Simulation summary

Task: estimate the PBEsol result for L10 TiGa (P4/mmm) (ε_biax = -2.4% in the (001) plane) (remark: doubtful).
Answer: mean in-plane stress, positive in tension -5.205 GPa

Task: estimate the PET-OMat-S (machine-learned potential) result for Hg2ZnSe2Te (Immm).
Answer: volume 24.3 Å³ per atom

Q: What does MACE-MPA-0 (machine-learned potential) give for rhombohedral WSiC2 (R3m)?
A: The volume is 11.5 Å³ per atom.

Q: What does MACE-MPA-0 (machine-learned potential) give for tetragonal Gd2AsO2 (I4/mmm)?
A: The formation energy is -2.72 eV per atom.

Task: estimate the PBEsol result for γ′-Ni3Ga.
Answer: density of states within about 0.2 eV of the Fermi level 0.948 states/eV per atom, mean Fermi velocity 2.329 10⁵ m/s, spin polarisation near the Fermi level -38.80 % and largest spin moment on one atom 0.257 μB

Q: What does PBE give for orthorhombic ordered In0.5Al0.5As0.5Sb0.5 (Pmm2) (ε_biax = +1.2% in the (001) plane)?
A: The volume is 29.8 Å³ per atom.

Q: What does PBE give for hexagonal VNb5N6 (P-6m2) (ε_biax = +2% in the (11-20) plane)?
A: The strain normal to the (11-20) plane is -1.223 %.

Q: What does PET-OMat-S (machine-learned potential) give for tetragonal BaNi2GeSn (I4mm)?
A: The volume is 22.2 Å³ per atom.

Q: What does HSE06@PBE give for rhombohedral ordered K0.5Li0.5NbO3 (R3)?
A: The calculated band gap is 4.46 eV.

Task: estimate the PBE result for BaSrHf2O6 (P4/mmm) (+0.5% uniaxial strain along [001]).
Answer: volume 14.5 Å³ per atom

Q: What does r2SCAN+D3(BJ) give for wurtzite ZnSe (P63mc)?
A: The volume is 22.4 Å³ per atom.
When it is measured, the volume is 22.39 Å³/atom (diffraction).

Task: estimate the PBE result for monoclinic CoAuC2Se2 (Pc) (ε_biax = -1.5% in the (001) plane).
Answer: lattice constant a 5.343 Å, lattice constant b 5.542 Å, lattice constant c 5.448 Å, density 9.016 g/cm³, mean distance to the nearest neighbour 1.992 Å and shortest distance from C to its first shell of neighbours 1.930 Å

Q: What does PBE give for rhombohedral ZnTiCO (R3m) (ε_biax = +1% in the (10-10) plane) (remark: without LO-TO splitting)?
A: The highest zone-center phonon frequency is 714 cm⁻¹.

Q: What does SevenNet-0+D3(BJ) (machine-learned potential) give for monoclinic Hf4N4SO (Cm)?
A: The lowest optical phonon at the zone centre (negative if imaginary) is 64.37 cm⁻¹.

Task: estimate the LDA result for 1T-TiSe2.
Answer: lowest optical phonon at the zone centre (negative if imaginary) 144.2 cm⁻¹

Task: estimate the PBEsol result for orthorhombic VWN2 (Imm2).
Answer: volume 9.3 Å³ per atom